Computed values

At the HSE06+D3 level, CaMn₂P₂ in #164 shows an average volume per atom of 19.3 Å^3/atom.
At the r2SCAN level, LiHgZr2Te4 in P-3m1 shows a magnetization M of 0.00 μB per atom.
According to r2SCAN, YCo₄ in #139 has a computed Eg of 0.00 eV.
At the r²SCAN+rVV10 level, Sn₂SeCl₂ in #164 shows a density ρ of 4.54 g cm⁻³, an energy relative to the most stable decomposition products of 93 meV per atom and an E_coh of 3.28 eV per atom.
According to r²SCAN+U, CsCoCl3 in P63/mmc has a maximum magnetic moment on an individual atom of 2.67 μB, a μ_0M_s of 0.00 T and an energy gain of the FM state over the most stable alternative spin configuration of -5 meV per magnetic atom. In the lab, CsCoCl3 (P63/mmc) shows an ordered moment of 3.11 μB (for Co, extrapolated to 0 K, by neutron diffraction, on a single crystal).
At the DD-RSH-CAM with spin-orbit coupling level, SnP₂Se₆ in #5 shows a computed excess of the smallest direct bandgap over the fundamental bandgap at the DD-RSH-CAM level of 0.26 eV.
According to r2SCAN, SrRh2Si2 in I4/mmm has a magnetization M of 0.00 μB per atom.
According to r2SCAN, LaMn₂SiP in #107 has a density ρ of 5.70 g cm⁻³, an E_coh of 4.51 eV per atom and a total DOS at the Fermi energy of 0.418 per eV per atom.
At the r²SCAN+U level, CoSi(BO₃)₂ in #148 (remark: the magnetic order is undecided) shows a magnetization M of 0.30 μB per atom.
According to r²SCAN linear response, mean field, Li₂Mg₂Mn₃As₄ in #121 (transition: Néel) has a T_N^MFA (linear response) of 903 K.
At the PBEsol level, Ta₄AlC₃ MAX phase shows a computed Eg of 0.00 eV. When it is measured, the band gap is 0 eV (β, metallic, no gap).
At the r2SCAN level, DyBS3 in P63/m shows an E_form of -1.33 eV per atom.
At the r2SCAN level, CsTl3F4 in R3m shows a density ρ of 6.95 g cm⁻³, an energy relative to the most stable decomposition products of 20 meV per atom and an E_coh of 3.41 eV per atom.
According to r²SCAN+D4, PtXeF₆ in #2 has an average volume per atom of 16.8 Å^3/atom.
At the r²SCAN+rVV10 level, PdBr2 in I41/a (no spin) shows an E_form of -0.40 eV per atom. When PdBr2 (P21/c) is measured, the formation enthalpy is -104.2 kJ/mol (298 K).
At the r2SCAN level, Li₂CuHfO₄ in #44 shows a magnetization M of 0.00 μB per atom.